First-principles data

formula & symmetry & system & functional & remark & result & experiment \\
\hline
TaRuCoAl & P4mm & -0.75% biaxial strain in the (001) plane & PET-OMAD-S (machine-learned potential) & - & cell volume per atom 13.5 Å³ per atom & - \\
LiAgClBr & P4/mmm & -2.4% biaxial strain in the (100) plane & PBE0@PBE & - & theoretical band gap 3.11 eV & - \\
tetragonal B2Fe5P & I4/mcm, tetragonal & biaxial ε∥ = +4.5%, (001) plane & LAK & - & total magnetic moment per atom 1.48 μB per atom & unstrained B2Fe5P (tetragonal Cr5B3 type, I4/mcm): saturation moment per atom = 1 μB (ceramic, 5 K, SQUID magnetometry) \\
rhombohedral Ba2LaO6Ta & R-3, rhombohedral & - & PW91 & doubtful & hole effective mass (harmonic mean over directions) 2.111 m0 & - \\
HfZr2Ti2N5 & R3m & - & r2SCAN & - & cell volume per atom 11.0 Å³ per atom & - \\
tetragonal RuTl2 & I41/amd, tetragonal & - & r2SCAN+D3(BJ)-ATM+SOC & doubtful: it includes the strain energy of another functional's geometry & formation enthalpy 0.48 eV per atom & - \\
Al2PSb & R-3m & - & LDA & - & density of states at the Fermi level 0.363 states/eV per atom & - \\
Hf2SnGeO8 & Immm & +1% biaxial strain in the (100) plane & PBE & - & elastic strain energy 2.311 meV atom⁻¹; average of the two in-plane principal stresses (tension taken as positive) 3.054 GPa & - \\
cubic AgMo & Pm-3m, cubic & - & PET-OMat-S (machine-learned potential) & doubtful: the cell is unstable against strain in DFT & C11 63.48 GPa; C12 216.6 GPa; C44 108.9 GPa & - \\
RbPb2PBr2 & P-6m2 & +2% biaxial strain in the (0001) plane, other dimensions held & HSE06@PBE & - & theoretical smallest valence-to-conduction band gap at the same k-point 0.484 eV & - \\
rhombohedral InPbTe & R-3m, rhombohedral & - & MACE-MPA-0 (machine-learned potential) & doubtful: it includes the strain energy of another functional's geometry & formation enthalpy -0.10 eV per atom & - \\
ScInO3 & R32 & - & HSE06 & - & theoretical smallest valence-to-conduction band gap at the same k-point 4.540 eV & - \\